Calculated properties

Crystal	Symmetry	Case	Functional	Remark	Result	experiment
rocksalt silver(I) bromide	-	-	HSE06	-	calculated widest gap in the density of states around E_F 2.039 eV; calculated E_LUMO − E_HOMO 2.039 eV	band gap 2.7 eV (rock-salt)
niobium diarsenide(100) surface	C2/m, monoclinic	12.2 Å thick layer	HSE06	-	calculated E_g 0.00 eV	bulk NbAs2 (C2/m): band gap 0 eV (a metal, no gap)
SrCd6Zn2Ag2	Amm2, orthorhombic	-	PET-OMat-S (machine-learned potential)	-	polycrystalline shear wave velocity 1.228 km s⁻¹; θ_D from elastic constants 146.2 K	-
FrGaP	Immm, orthorhombic	Si_P, 10% Si doping	r2SCAN	-	electronic density of states near the Fermi level (within about 0.4 eV) 0.236 states/eV per atom	-
Pd5Zn(10-10) surface	P-62m, hexagonal	8.2 Å thick layer	MS-B86bl	-	WF 4.41 eV	-
Nb2RuCo3(10-10) surface	P63/mmc, hexagonal	8.2 Å thick layer	HSE12	doubtful	WF 3.98 eV	-
Sr2NiCuP2(11-20) surface	P-6m2, hexagonal	7.9 Å thick layer	AM05	-	calculated E_g 0.00 eV	-
Sr4PdAu3Zn4	Pm, monoclinic	-	r2SCAN	-	electronic density of states near the Fermi level (within about 0.4 eV) 0.528 states/eV per atom; Hill shear modulus 19.44 GPa; Hill Young's modulus E_H 52.11 GPa; alloy formation enthalpy from the Pnma parent compounds SrPdZn and SrAuZn 2.780 meV per atom; Hill-averaged Poisson ratio 0.341; aggregate compressional wave velocity V_P 3.213 km s⁻¹	-